Calculated properties

Crystal; Symmetry; System; Method; Remark; Computed band gap [eV]; measured
Cr3W3C2N4; P3m1; -; PBEsol+DMFT; -; 0.00; -
Al2Fe9Ge; P-3m1; -; HSE; -; 0.00; -
CoY; Cmcm; fixed YAl cell; HSE; doubtful: it relaxed to a cell whose proportions differ from the given one's by over 8%; 0.00; -
ZnHgMg2Te4; Cm; -; GW (G0W0@HSE06); -; 2.23; -
ordered Cs1.5Rb0.5Se; P-4m2; fixed Cs3RbS2 cell; HSE; -; 2.73; -
SnSeS; P-4m2; -; SOGGA11-X; -; 2.87; SnSeS (alloy, P-3m1): band gap 1.59 eV (nanostructure, diffuse reflectance)
wolframite-type scandium orthotantalate; -; ε_[010] = -1.2%, uniaxial; GW (G0W0@HSE06); -; 6.50; -
In3Se4; R-3m; at 4 GPa; rVV10; -; 0.00; In3Se4 (phase not stated): optical gap 0.55 eV (approximate, self-doped n-type)
Sc5MnPd4; P4/mmm; no spin; MS0; -; 0.00; -
V2PdCu; P4/mmm; -; r²SCAN; -; 0.00; -
Al2Ga4AsSb5; C2; -; GGA-PBEsol; -; 0.43; -
SrAuO2; C2/m; -1% uniaxial strain along [010]; GW (G0W0@LDA); -; 3.06; -